calcite-type aluminum orthoborate in R-3c by PET-OMat-S (machine-learned potential) → V/N 8.1 A^3/atom; vs experimental value: volume = 7.91 Å³/atom (diffraction)
RbLiS in P4/nmm by RPBE → V/N 25.8 A^3/atom; vs experimental value: volume = 23.67 Å³/atom (diffraction)
tetragonal Ca5Ge3H in I4/mcm by PBE+D3(BJ) → V/N 23.8 A^3/atom
trigonal ZrSnSe4 in P-3m1, under biaxial strain of -1% in the (0001) plane by PBE+D3(BJ) → V/N 24.5 A^3/atom
TaNb4N5 in R-3m, at 16 GPa by PBEsol → V/N 10.1 A^3/atom
orthorhombic TiWSn4 in Fdd2 by PET-MAD-S 1.6 (machine-learned potential) → V/N 21.2 A^3/atom
ZnAlPS in R3m by PET-OMAD-S (machine-learned potential) → V/N 19.8 A^3/atom
CsLaV2O7 in P4/mmm by PBE+U → V/N 14.3 A^3/atom
tetragonal SnCdO2 in P4mm by rev-vdW-DF2 → V/N 18.8 A^3/atom
GeSb2Se4 in I-4m2, at 1.5 GPa by MACE-MPA-0 (machine-learned potential) → V/N 25.8 A^3/atom
monoclinic Ga4Al4N7Sb in Cm by PBEsol → V/N 12.5 A^3/atom
monoclinic Pb2ZrSnO6 in Cm by PBE → V/N 14.7 A^3/atom
Sn3MoSe8 in Pmm2 by rev-vdW-DF2 → V/N 24.3 A^3/atom
monoclinic ordered Ge0.25Si0.75O2 in P2/m by rigid-ion Morse (force field) → V/N 8.6 A^3/atom
NbTiSi4 in Amm2 by PET-OMat-S (machine-learned potential) → V/N 14.7 A^3/atom
Cu2Zn3O5 in Imm2 by SevenNet-l3i5 (machine-learned potential) → V/N 12.1 A^3/atom
hexagonal CoCuAl6 in P-6m2, at 2.5 GPa by PET-MAD-S 1.6 (machine-learned potential) → V/N 14.2 A^3/atom
hexagonal tantalum mononitride in P63mc by PBEsol → V/N 12.8 A^3/atom; vs experimental value: TaN (P6/mmm): volume = 11.28 Å³/atom (diffraction)
monoclinic ZrGeSi2O8 in C2 by MACE-MPA-0+D3(BJ) (machine-learned potential) → V/N 15.3 A^3/atom
hexagonal ordered Ge0.5Si0.5O2 in P63mc by PBEsol → V/N 19.3 A^3/atom
hexagonal ordered Ta0.5Nb0.5Co3 in P-6m2, uniaxial strain ε = +1.2% along [1-100] by PBEsol → V/N 11.6 A^3/atom
cubic Ba2TiRuO6 in Fm-3m by PBE → V/N 13.0 A^3/atom
SiP2O7 in P63/m, +1.5% biaxial strain in the (0001) plane by SevenNet-0 (machine-learned potential) → V/N 12.3 A^3/atom; vs experimental value: unstrained SiP2O7 (P21/c): volume = 11.01 Å³/atom (diffraction)
orthorhombic Pb4Sn2Ta2O13 in Imm2 by PBEsol → V/N 14.3 A^3/atom
MnFe2Co in Cmmm, +3% biaxial strain in the (100) plane by PET-OMat-S (machine-learned potential) → V/N 11.6 A^3/atom
cubic sodium hexafluorophosphate in Fm-3m by rev-vdW-DF2 → V/N 15.1 A^3/atom; vs experimental value: volume = 13.79 Å³/atom (diffraction)
SnSi5C3Ge3 in P3m1, -1% uniaxial strain along [0001] by GFN1-xTB (tight binding) → V/N 17.1 A^3/atom
KSnS2 in R-3m by PET-OMat-S (machine-learned potential) → V/N 26.2 A^3/atom; vs experimental value: volume = 24.89 Å³/atom (diffraction)
orthorhombic WTiS4 in Imma, at 5 GPa by r²SCAN → V/N 17.5 A^3/atom
WAl5 in P6322 by EAM (force field) → V/N 16.9 A^3/atom
LaScSi2O7 in C2, +0.8% biaxial strain in the (010) plane by PBE → V/N 13.2 A^3/atom
CuAu-I ordered GaInAs2 in P-4m2, +0.5% biaxial strain in the (001) plane by LDA → V/N 25.0 A^3/atom